| compound | symmetry | case | theory | remark | volume [Å³ per atom] | lab value |
|---|---|---|---|---|---|---|
| SnBi$_{2}$FeO$_{6}$ | Cm, No. 8 | - | PBE | not the ground state | 15 | - |
| CuAl | R-3m, No. 166 | (10-10) plane strained biaxially by +0.8% | PET-MAD-S 1.6 (machine-learned potential) | - | 13 | unstrained CuAl (C2/m): volume 14.03 Å³/atom (diffraction) |
| ZrTiN2 | R-3m | - | PBEsol | - | 11 | - |
| Sr3Ti2RuO9 | P4/mmm | - | PBEsol | doubtful | 12 | - |
| TaRuN2 | P-6 | at 6 GPa | MACE-MPA-0 (machine-learned potential) | - | 11 | - |
| rock-salt TaN | - | - | LDA | - | 10 | TaN (P6/mmm): volume 11.28 Å³/atom (diffraction) |
| LuYOsMg | F-43m | +0.8% uniaxial strain along [110] | PET-OMat-S (machine-learned potential) | - | 22 | - |
| Ti$_{2}$Ni | Fm-3m, No. 225 | - | PBEsol | - | 16 | Ti2Ni (Fd-3m): volume 14.94 Å³/atom (diffraction) |
| Ga$_{2}$AsSb | P3m1, No. 156 | - | PET-MAD-S 1.6 (machine-learned potential) | - | 26 | - |
| WSSe | P-6m2, No. 187 | 1.5 GPa | PBE+D3(BJ) | - | 18 | - |
| ZrO2 | P42/nmc | - | PET-OMat-S+D3(BJ) (machine-learned potential) | - | 11 | volume 11.16 Å³/atom (diffraction) |
| Mo$_{5}$HfCN$_{5}$ | P3m1, No. 156 | (11-20) plane strained biaxially by -3% | PET-OMAD-S (machine-learned potential) | - | 10 | - |
| CuHP2O6 | R32 | - | PBEsol | - | 7 | - |
| AlCoNb | Amm2, No. 38 | [010] axis strained uniaxially by -0.5% | PET-OMat-S (machine-learned potential) | - | 14 | - |
| Bi$_{2}$Sb$_{4}$Se$_{2}$Te$_{7}$ | Cm, No. 8 | (100) plane strained biaxially by +1.5% | PBE+D3(BJ) | - | 32 | - |
| Co2Si-type Ni$_{2}$Ge | - | - | PBE | - | 12 | - |
| LaLuO3 | P-3m1 | - | MACE-MPA-0 (machine-learned potential) | - | 15 | - |
| Ba2Na2CS | P-6m2 | - | PET-MAD-S 1.6 (machine-learned potential) | - | 25 | - |
| In2GaPSb2 | C2/m | - | PET-MAD-S 1.6 (machine-learned potential) | - | 26 | - |
| ZnCdCaO$_{3}$ | P3m1, No. 156 | (0001) plane strained biaxially by -4.5% | PBEsol | - | 14 | - |
| cubic SrRuO3 | Pm-3m | - | vdW-DF-C09 | doubtful | 12 | SrRuO3 (Pnma): volume 12.08 Å³/atom (diffraction) |
| CdI2-type PtSe$_{2}$ | - | - | r2SCAN+rVV10 | doubtful: it relaxed to a cell whose proportions differ from the given one's by over 8% | 21 | volume 20.18 Å³/atom (diffraction) |
| Ga$_{3}$InO$_{6}$ | Cm, No. 8 | [100] axis strained uniaxially by -1% | PBE | - | 12 | - |
| AgCrSe2 | R3m | - | PET-OMat-S (machine-learned potential) | - | 22 | volume 20.74 Å³/atom (300 K, diffraction) |
| MoSTe | R3m, No. 160 | - | LDA | - | 20 | - |
| α-quartz SiO$_{2}$ | - | (0001) plane strained biaxially by -2% | PBEsol | - | 12 | unstrained SiO2 (P3121): volume 12.62 Å³/atom (diffraction) |
| Hg$_{3}$Cd$_{3}$Mg$_{2}$Te$_{8}$ | P222, No. 16 | - | vdW-DF-cx | - | 35 | - |
| Al$_{2}$GaInO$_{6}$ | R3, No. 146 | R3-type order, 75% pairs of dissimilar atoms | SevenNet-l3i5 (machine-learned potential) | - | 10 | - |
| Pt$_{3}$Fe | P4/mmm, No. 123 | [001] axis strained uniaxially by +1.6% | SevenNet-0 (machine-learned potential) | - | 15 | unstrained Pt3Fe (Pm-3m): volume 14.42 Å³/atom (diffraction) |
| AsTe$_{2}$I | Pmma, No. 51 | - | PBEsol | - | 31 | - |
| TiSiC$_{2}$ | P3m1, No. 156 | [0001] axis strained uniaxially by -1% | MACE-MPA-0 (machine-learned potential) | - | 12 | - |
| rhombohedral Bi | R-3m | - | PBE+D3 | - | 36 | volume 34.99 Å³/atom (4 K, diffraction) |